DFT results

compound; space group; case; functional; remark; result; measured
monoclinic MnHf3Se7; C2/m, monoclinic; -; HSE06; -; calculated minimum direct band gap 1.22 eV; -
orthorhombic AgInGeS4; Pna21, orthorhombic; (010) surface plane; r²SCAN; -; valence band maximum below the vacuum level 6.36 eV; -
triclinic Sc4Ti3O12; P-1, triclinic; N_O; r2SCAN, against HSE06's band edges; -; defect capture barrier E_b (classical) 0.69 eV; -
rhombohedral tin telluride; -; -; HSE06; -; calculated band gap 0.34 eV; SnTe (rock-salt, Fm-3m): band gap = 0.3 eV (0 K, direct)
LaY3Se4; P63/mmc; neutral Se vacancy, Se-rich; r2SCAN+rVV10; -; formation enthalpy 4.27 eV; -
BaLu2Hf4S12; C2/m; -; r2SCAN+rVV10; -; "rigidity modulus 20 GPa; modulus of elasticity in tension 48 GPa"; -
Ta8WN9; R3m; -; r²SCAN; -; calculated band gap 0.00 eV; -
monoclinic Hf4Ta4GeSi8As3SeS3; Cm, monoclinic; -; r²SCAN; -; cell volume per atom 16.6 A^3/atom; -
monoclinic KTl7U2O10; Pm, monoclinic; -; r²SCAN; -; E_form -1.90 eV/atom; -
tetragonal NaIrSi; P4/nmm, tetragonal; -; r²SCAN; -; total magnetic moment per atom 0.00 μ_B/atom; -
orthorhombic Mg2Cd2TeS3; Pmn21, orthorhombic; -; r2SCAN+rVV10; -; "rigidity modulus 16 GPa; modulus of elasticity in tension 44 GPa"; -
orthorhombic PtMo2O8; Pnnm, orthorhombic; element: Li; the filling of voids (r2SCAN); -; number of Li atoms inserted per formula unit 2; -
hexagonal AlNb2N3; P63/mmc, hexagonal; -; r²SCAN; -; calculated band gap 0.00 eV; -
TiTaAuN; P-3m1; (0001) surface; r²SCAN; on (0001), O next to Au, H to Au and Ti; r²SCAN co-adsorption energy of adjacent H2O fragments 0.91 eV; -
SnSe; Cmmm; -; r2SCAN+rVV10; -; cell volume per atom 26.4 A^3/atom; SnSe (Fm-3m): volume = 27.27 Å³/atom (diffraction)
monoclinic Bi4As3Te; Pm, monoclinic; -; r2SCAN+rVV10; -; total magnetic moment per atom 0.00 μ_B/atom; -
cubic Ti4CN3; Pm-3m, cubic; v_N[0]; r²SCAN; -; M_tot(with vacancy) − M_tot(pristine) 0.00 Bohr magnetons; -
cubic beryllium oxide; Fm-3m, cubic; -; r²SCAN; -; B_0 261 GPa; BeO (P63mc): bulk modulus = 220 GPa
monoclinic SiAs2O7; P21, monoclinic; -; r²SCAN; -; total magnetic moment per atom 0.00 μ_B/atom; -
tetragonal Rb2Rh4SiAs3; P-4m2, tetragonal; -; r²SCAN; -; E_form -0.45 eV/atom; -
monoclinic Na4Mn11O24; C2/m, monoclinic; -; r2SCAN+U; -; E_form -1.90 eV/atom; -
triclinic Cs16Li16Co7O28(PO4); P1, triclinic; -; r2SCAN+U; -; "rigidity modulus 20 GPa; modulus of elasticity in tension 51 GPa"; -
monoclinic AlV2O4; P21/m, monoclinic; -; r²SCAN; -; "largest atomic magnetic moment 2.00 Bohr magnetons; net magnetization 0.00 T; energy change from FM to the most stable non-FM ordering -147 meV per magnetic atom"; -
orthorhombic B4AsP3; Pmn21, orthorhombic; -; HSE06; -; total magnetic moment per atom 0.00 μ_B/atom; -